Calculated properties

Ca2CN2H2 (P-3m1) by PBEsol -> volume 13.7 Å³/atom
Ne (Im-3m) by HSE06+D3 (remark: doubtful: two programs disagree under rVV10) -> volume 18.1 Å³/atom
Mg4Pd3In (P4/mmm), [001] axis strained uniaxially by -1.2% by r2SCAN -> volume 17.0 Å³/atom
SrIr2Si2 (I4/mmm) by vdW-DF-C09 -> volume 17.5 Å³/atom
CaPdP (P63/mmc), -2% biaxial strain parallel to (10-10) by PBEsol -> volume 19.0 Å³/atom
KAlTe2 (P42/m) by r2SCAN -> volume 48.5 Å³/atom
TaNb2Mo4 (R3m) by r2SCAN -> volume 17.1 Å³/atom
KCoAu3C6N6 (P312) by r2SCAN (remark: doubtful: the run may have ended in a false, metastable or unconverged electronic or spin state) -> volume 17.7 Å³/atom; vs experiment: volume 18.54 Å³/atom (diffraction)